PET-OMAD-S (machine-learned potential) gives RuCuAl4 (I422) an elastic constant C44 of 42.34 GPa.
GGA-PBEsol predicts that indium gallium aluminum arsenide (InGa2Al2As5) (R3m) has a formation energy of -0.32 eV/atom.
GGA-PBE predicts that the (100) surface of Ge4S3Se5 (C2) (5.1 Å film) has a calculated smallest direct gap of 0.834 eV.
MACE-MPA-0 (machine-learned potential) predicts that aluminum indium antimonide (Al3InSb4) (P-43m) has a volume of 31.3 Å³/atom.
DFT-LDA predicts that a P_S center (site 2 of 4) in tungsten molybdenum sulfide (W3MoS8) (Pmm2) (6.25% P doping) has a calculated widest gap near the Fermi level of 0.616 eV and a calculated gap between filled and empty levels of 0.000 eV. In the lab, Mo0.25W0.75S2 (alloy, P63/mmc) shows a band gap of 2.27 eV (1 layer, 300 K, scanning tunnelling spectroscopy).
GGA-PBE gives the (11-20) magnesium peroxide surface (R-3m) (4.8 Å slab) (remark: doubtful: it includes the strain energy of another functional's geometry) a surface energy of 1.47 J/m2.
HSE06 hybrid DFT gives chromium disilicide (P6_422) a calculated smallest direct gap of 1.631 eV. In the lab, it shows a smallest direct gap of 0.67 eV (optical absorption).
GGA-PBEsol predicts that the (110) surface of tetragonal WSi2 (I4/mmm) (6.9 Å film) (remark: doubtful: it includes the strain energy of another functional's geometry) has a surface energy of 2.53 J/m2.